First-principles data

NiCaF₆ (R3̄), O-for-F substitution (O_F), 1 of 24 replaced by CAM-B3LYP => calculated widest gap near the Fermi level 6.519 eV, calculated gap between filled and empty levels 6.519 eV, net spin moment of the cell 1 μB, largest spin moment on one atom 0.943 μB
Na₃POS₃ (Cmc2₁), Se-for-O substitution (Se_O), 1 of 4 replaced by AM05 => calculated widest gap near the Fermi level 2.271 eV, calculated gap between filled and empty levels 2.271 eV
YGaO3 (C2/c) by HSE06 => calculated widest gap near the Fermi level 5.059 eV, calculated gap between filled and empty levels 5.059 eV
Sr₄Ba₃O₇ (Immm), Pb-for-Sr substitution (Pb_Sr) (site 2 of 2), 1 of 8 replaced by HSE06 => calculated widest gap near the Fermi level 3.711 eV, calculated gap between filled and empty levels 3.711 eV
alpha-V₂O₅ (Pmmn), Mn-for-vanadium substitution (Mn_V), 12.5% Mn-doped by r2SCAN0 (remark: doubtful) => calculated widest gap near the Fermi level 4.424 eV [experiment: undoped V2O5 (orthorhombic layered (Pmmn)): optical gap = 2.24 eV (optical transmission)]
Ga₅P₂As₂Sb (C2), Ge-for-As substitution (Ge_As), 1 of 6 replaced by HSE06 => calculated widest gap near the Fermi level 1.466 eV, calculated gap between filled and empty levels 0.000 eV
phenacite-type Ge₃N₄, P-for-N substitution (P_N) (site 2 of 2), 1 of 24 replaced by PBEsol => calculated widest gap near the Fermi level 0.978 eV, calculated gap between filled and empty levels 0.978 eV
VAg₂AsO₆ (P1̄), P-for-As substitution (P_As), 1 of 4 replaced by DD-RSH-CAM => calculated widest gap near the Fermi level 4.328 eV, calculated gap between filled and empty levels 4.328 eV
Sc₄Sr₃O₉ (R3), Sn-for-Sc substitution (Sn_Sc) (site 2 of 4), 1 of 8 replaced by HSE06 (remark: doubtful: the run may have ended in a false, metastable or unconverged electronic or spin state) => calculated widest gap near the Fermi level 2.711 eV, calculated gap between filled and empty levels 0.000 eV, net spin moment of the cell 0.500 μB, largest spin moment on one atom 0.187 μB
Ca4O3F2 (C2/m), N substituting for O (6-fold site), 1 in 9 by DD-r2SCANH => calculated widest gap near the Fermi level 4.734 eV, calculated gap between filled and empty levels 4.734 eV, net spin moment of the cell 1 μB, largest spin moment on one atom 0.836 μB
Cu2ZnSiSe4 (Pmn21), Cl substituting for Se (site 3 of 3), 1 in 16 by HSE06 => calculated widest gap near the Fermi level 1.552 eV, calculated gap between filled and empty levels 0.000 eV [experiment: undoped Cu2ZnSiSe4 (wurtz-stannite, Pmn21): band gap = 2.2 eV (300 K, indirect)]
WMg₂SrN₄ (Pmn2₁), neutral missing N atom (V_N) (3-fold site), 32 atoms/cell by LDA (remark: doubtful: a label or description may not fit the structure that was computed) => calculated widest gap near the Fermi level 1.662 eV, calculated gap between filled and empty levels 0.050 eV
In₆P₅As (Pmm2) by DD-RSH-CAM => calculated widest gap near the Fermi level 1.123 eV, calculated gap between filled and empty levels 1.123 eV
MoO₃-II, Gd-for-Mo substitution (Gd_Mo), 1 of 8 replaced by HSE06 (remark: doubtful) => calculated widest gap near the Fermi level 2.338 eV [experiment: undoped MoO3 (Pnma): band gap = 2.9 eV]
AuCsI₄O₁₂ (C2) by DD-RSH-CAM => calculated widest gap near the Fermi level 5.246 eV, calculated gap between filled and empty levels 5.246 eV [experiment: band gap = 2.6 eV]
CoCdC₂O₆ (R3̄), neutral F at an interstitial site (Fᵢ), 40 atoms/cell by HSE06 (remark: doubtful) => calculated widest gap near the Fermi level 3.062 eV